Simulation summary

## Cd16AuGe8Si8P31 (space group No. 1)
r2SCANh results
enthalpy of formation: -0.22 eV/atom

## Ag15Cd4O20 (space group P4/m), (100) surface
r2SCAN meta-GGA results
surface energy: 0.53 J m⁻²

## SnNaP (space group No. 62)
HSE06 hybrid DFT results
theoretical band gap: 0.29 eV
experiment: SnNaP (P63mc): optical gap = 0.95 eV (from a Tauc plot for an indirect gap, at an unstated temperature, by diffuse reflectance)

## AuCsO (space group No. 139)
r2SCAN meta-GGA results
magnetization M: 0.00 Bohr magnetons per atom

## Zn2Li5N3 (space group No. 166)
r2SCANh results
theoretical band gap: 1.74 eV

## Ti9SbS16 (space group No. 164)
r2SCAN meta-GGA results
ρ: 3.47 g/cc
formation energy ΔEcp relative to the most competing phases: 41 meV/atom
cohesive energy per atom: 4.99 eV/atom
density of states at the Fermi level: 0.55 per eV per atom

## Ag2Ga2AlO6H (space group No. 11)
HSE06 hybrid DFT results
theoretical minimum direct band gap: 2.93 eV
theoretical Eg (with SOC): 2.88 eV

## TaSiSb (space group P4/nmm)
vdW-DF-cx results
theoretical band gap: 0.00 eV

## In7Bi4TlS18 (space group No. 6)
HSE06+D3 results
enthalpy of formation: -0.59 eV/atom

## tin disulfide (SnS2) (space group No. 74)
r2SCAN+rVV10 results
ρ: 4.30 g/cc
formation energy ΔEcp relative to the most competing phases: 184 meV/atom
cohesive energy per atom: 3.54 eV/atom
density of states at the Fermi level: 0.01 per eV per atom
experiment: SnS2 (P-3m1): density = 4.5 g/cm³ (288 to 298 K), cohesive energy = 3.49 eV per atom (heats of formation)

## Ba4SnGe (space group P21/m), (100) surface
r2SCAN meta-GGA results
adsorption energy of intact NH3 (r²SCAN): -0.60 eV

## NbW2S5Cl (space group R3m)
an optimally tuned hybrid (PBE-based) results
tuned short-range exact-exchange mixing parameter: 8.1 %
Wannier function spread (tuning orbital): 4.11 Å²

## Nb4N5 (space group P-6m2)
r2SCAN meta-GGA results
incompressibility: 316 GPa

## Li5Si2 (space group No. 166)
r2SCAN+rVV10 results
magnetization M: 0.00 Bohr magnetons per atom

## Ba4Rh6O19 (space group I23), (100) surface
r2SCAN meta-GGA results
work function Φ: 5.24 eV

## BeZnS2 (space group No. 33)
r2SCAN+rVV10 results
rigidity modulus: 49 GPa
Young's modulus: 125 GPa

## (101) PbAuPd2 surface (space group No. 123)
r2SCAN meta-GGA results
work function Φ: 4.38 eV

## Ga2Ru4KAs2 (space group No. 139)
r2SCAN+rVV10 results
ρ: 7.74 g/cc
formation energy ΔEcp relative to the most competing phases: 150 meV/atom
cohesive energy per atom: 4.69 eV/atom
density of states at the Fermi level: 0.96 per eV per atom

## Ti2AlS6 (space group No. 162)
vdW-DF3-opt2 results
enthalpy of formation: -1.17 eV/atom

## ditantalum silicide (Ta2Si) (space group No. 140), (103) surface plane
r2SCAN meta-GGA results
surface energy: 2.88 J m⁻²

## La3BaSbTe3 (space group No. 123)
r2SCAN+rVV10 results
V/N: 36.0 Å³/atom

## Ga3Cd2As3Se2 (space group No. 44)
r2SCAN+rVV10 results
rigidity modulus: 29 GPa
Young's modulus: 76 GPa

## InAl(BO3)2 (space group C2)
r2SCAN meta-GGA results
magnetization M: 0.00 Bohr magnetons per atom

## Hf3SnO7 (space group Pca21)
HSE06 hybrid DFT results
theoretical band gap: 2.98 eV